LiGaSi in F-43m; r2SCAN meta-GGA; κ_L along the highest-κ direction at room temperature (r2SCAN, BTE) 12.06 W/m-K
Hg5Se4S in R3m; r2SCAN meta-GGA; enthalpy of formation -0.2 eV atom⁻¹
B4 Mn3 W1 in Pmm2, No. 25; r2SCAN meta-GGA; maximum on-site magnetic moment 2.44 μ_B; spontaneous magnetization 1.11 T; absolute DOS spin polarization at E_F 0.00 %; min(E_non-FM) − E_FM 6 meV per magnetic atom
Ca3 Ga2 P4 in C2/c, No. 15; strained cells' stresses (r2SCAN+rVV10); input longitudinal modulus for the AMSET calculation 113 GPa
MnPd4Au3 in I4/mmm; r2SCAN meta-GGA; ratio of the two largest principal plasma energies (smaller/larger) 0.97; solar-weighted absorptance of a planar surface 36 %; T_vis (daylight, 10 nm thick film) 24 %; Q_LSP (−ε′/ε″) at 633 nm 0.23; optical reflectance for 633 nm light 58 %; polarization-dependent reflectance difference (633 nm) 1 points
Cu1 In2 Sc1 in Cmcm, No. 63; r2SCAN+rVV10; V/N 19 Å3/atom
Ga2 S5 in C2/m, No. 12; HSE06 hybrid DFT; calculated energy gap 2.1 eV
F6 Ni1 Ti1 in R-3, No. 148; r2SCAN meta-GGA; net spin moment 0.0 μB/atom
In2HfS3 in P21/m, (10-1) surface; r2SCAN meta-GGA; ionization energy 4.9 eV
SnVO4 in Cmmm; HSE06 hybrid DFT; calculated minimum direct energy gap 2.92 eV
MgIn2S4 in Fd-3m, (211) surface; r2SCAN+rVV10; surface formation energy 0.8 J m⁻²
Ba3 Cd1 O9 Ta2 in P-3m1, No. 164; r2SCAN meta-GGA; V/N 15 Å3/atom
Ga4 Mn5 Zn1 in P-1, No. 2; r2SCAN meta-GGA; G 58 GPa; elastic modulus 145 GPa
CH2ClF in P2_1, No. 4; the Bethe-Salpeter equation for an X-ray absorption spectrum (on r2SCAN's bands); Cl K-edge XANES first-peak cross section (BSE) 0.32 Mb
Ge3 Te4 in Cmmm, No. 65; r2SCAN meta-GGA; density ρ 6.18 g cm⁻³; decomposition energy (negative if stable) 98 meV/atom; cohesive energy 2.92 eV atom⁻¹; total density of states (TDOS) at E_F 0.47 per eV per atom
In6 S2 Se3 in R-3m, No. 166; r2SCAN+rVV10; net spin moment 0.0 μB/atom
Mn3Al10 in P63/mmc; r2SCAN meta-GGA; G 70 GPa; elastic modulus 171 GPa
Se1 Te2 in P6_3mc, No. 186; r2SCAN with independent particles and HSE06's gap; difference in optical absorption threshold between polarizations 0.10 eV; high-frequency dielectric constant ε_∞ in the independent-particle approximation 37.98; photovoltaic efficiency limit for an absorber thickness of 500 nm 17.2 %; absorption coefficient at 589 nm 124.08 per μm
Ag2 As1 Rb1 S4 in I222, No. 23; r2SCANh; calculated energy gap 1.8 eV
O3 V1 Zr1 in R3c, No. 161; r2SCAN+U; V/N 12 Å3/atom
Ba1 La1 Sn1 in I4/mmm, No. 139; r2SCAN meta-GGA; net spin moment 0.0 μB/atom
Mn2VAl in Fm-3m; r2SCAN meta-GGA; maximum on-site magnetic moment 3.29 μ_B; spontaneous magnetization 0.88 T; absolute DOS spin polarization at E_F 12 % [measured: ordered moment = 1.5 μB (for Mn, give or take 0.3, by neutron diffraction), saturation moment per atom = 0.485 μB (L21, 5 K)]
Ba4 Bi3 O12 Pb1 in C2/m, No. 12; r2SCAN meta-GGA; rms group velocity of electrons at the Fermi energy 6.12 10⁵ m/s
CuSbTe in Pmn21; r2SCAN meta-GGA; net spin moment 0.0 μB/atom
N4 Ta2 Y1 in Cmcm, No. 63, (001) facet; r2SCAN meta-GGA; surface formation energy 1.9 J m⁻²
Ge1 In2 N4 Zn1 in Pmn2_1, No. 31; r2SCAN meta-GGA; G 73 GPa; elastic modulus 189 GPa
half-Heusler TiPtSn in F-43m; r2SCAN+rVV10; density ρ 10.22 g cm⁻³; decomposition energy (negative if stable) -245 meV/atom; cohesive energy 5.73 eV atom⁻¹
WSi in P213; r2SCAN meta-GGA; calculated energy gap 0.0 eV
As6 Ca5 Sn2 in Pbam, No. 55; r2SCAN meta-GGA; calculated Kane energy at the minimum direct band gap 1.56 eV
Sb3 Sc1 Te6 in R-3m, No. 166, temperature: 900, bands: hse06, doping: 19; r2SCAN's bands fitted to HSE06's (with spin-orbit coupling); signed HSE06+SOC energy gap of the underlying bands (negative = overlap) 0.87 eV
In2 N4 Sn1 Zn1 in I-42m, No. 121, (111) facet; r2SCAN meta-GGA (remark: may be polar); surface formation energy 1.9 J m⁻²
ordered Hg0.2Cd0.8Te in R3m, No. 160; r2SCAN+rVV10; r2SCAN phonon thermal conductivity in the a direction at room temperature from Boltzmann transport theory 1.55 W/m-K; r2SCAN lattice thermal conductivity κ_L in the b direction at room temperature from the phonon Boltzmann equation 1.55 W/m-K; r2SCAN BTE lattice thermal conductivity along c at room temperature 1.02 W/m-K; phonon MFP at 50% of cumulative κ_L at room temperature from the Boltzmann transport equation with r2SCAN 23.4 nm; lattice contribution to the thermal conductivity at room temperature (directional average, single isotope per element, r2SCAN + BTE) 1.39 W/m-K; r2SCAN BTE 4ph share of heat-carrying phonon scattering at room temperature 37.6 %